DFT results

## GdB2C2 (#127)
PBE+U results
volume: 11 Å³/atom

## Sr2RuTaO6 (#123), +0.8% biaxial strain in the (001) plane
r²SCAN results
volume: 13 Å³/atom

## NbCoCu (Imma)
r²SCAN results
remark: doubtful: the cells may be in different spin or electronic states, so their differences needn't come from the stated change
volume: 13 Å³/atom

## CdZnW2O8 (#3), +3% uniaxial strain along [010]
PET-OMat-S (machine-learned potential) results
volume: 13 Å³/atom

## HfNbO4 (#115)
SevenNet-0 (machine-learned potential) results
volume: 11 Å³/atom

## Ga2AsSb (#156)
AM05 results
volume: 26 Å³/atom

## B13C2 (R-3m)
PET-OMAD-S (machine-learned potential) results
volume: 7 Å³/atom

## Na2LiF3 (#164), -2% biaxial strain in the (0001) plane
PET-OMAD-S (machine-learned potential) results
volume: 11 Å³/atom

## Al4AsP3 (P-43m)
PET-MAD-S 1.6 (machine-learned potential) results
volume: 21 Å³/atom

## SnZnS2 (#6), +2% uniaxial strain along [100]
r2SCAN+rVV10 results
volume: 26 Å³/atom

## Mg6CdZnO8 (P2/m), +1% biaxial strain in the (010) plane
r²SCAN results
volume: 10 Å³/atom

## CoNiGeSi (#25), -2% biaxial strain in the (100) plane
optB86b-vdW results
remark: doubtful: it relaxed to a cell whose proportions differ from the given one's by over 8%
volume: 12 Å³/atom

## PtPd3SiGe3 (#6), -2% biaxial strain in the (001) plane
PET-MAD-S 1.6 (machine-learned potential) results
volume: 16 Å³/atom

## PdFe3F8 (P1)
PBE+U results
volume: 12 Å³/atom

## Nb2VN3 (#71), at 3 GPa
PET-OMat-S (machine-learned potential) results
volume: 10 Å³/atom

## B3AlIn2N6 (P31m)
SevenNet-l3i5 (machine-learned potential) results
volume: 10 Å³/atom

## In2TlGaTe4 (#23)
PBEsol results
volume: 30 Å³/atom

## Na2NiAs2 (#63)
PET-OMat-S (machine-learned potential) results
volume: 21 Å³/atom

## Ba2FeNbO6 (#123)
PBEsol results
remark: not the ground state
volume: 13 Å³/atom

## hexagonal LaBr3, -2.4% biaxial strain in the (0001) plane
vdW-DF2 results
volume: 33 Å³/atom
experiment: unstrained LaBr3 (P63/m): volume = 30.98 Å³/atom (diffraction)

## NiAg3 (Pnnm)
PET-OMat-S (machine-learned potential) results
volume: 16 Å³/atom

## CoZrP2 (#129), +3% uniaxial strain along [001]
r²SCAN results
volume: 14 Å³/atom

## IrMoO5 (Amm2)
PBE results
volume: 13 Å³/atom

## SrTi2SnO6 (#225)
PBE results
volume: 12 Å³/atom

## Al3PAs2 (#156)
PBE results
volume: 23 Å³/atom

## InGaAlSb3 (#156)
AM05 results
volume: 31 Å³/atom

## MgZn3O4 (P3m1)
PET-OMat-S (machine-learned potential) results
volume: 12 Å³/atom

## MgScAlO4 (#160), at 4 GPa
rigid-ion Morse (force field) results
volume: 11 Å³/atom

## α-Mg2SiO4, +1.6% uniaxial strain along [100]
PBEsol results
volume: 10 Å³/atom
experiment: unstrained Mg2SiO4 (Pnma): volume = 10.37 Å³/atom (diffraction)

## AuAg (P-6m2)
MS2 results
volume: 17 Å³/atom

## TiO2 (#152)
PBEsol results
volume: 20 Å³/atom
experiment: TiO2 (P42/mnm): volume = 10.39 Å³/atom (300 K, diffraction)

## HfAl (#187)
PET-OMat-S (machine-learned potential) results
volume: 20 Å³/atom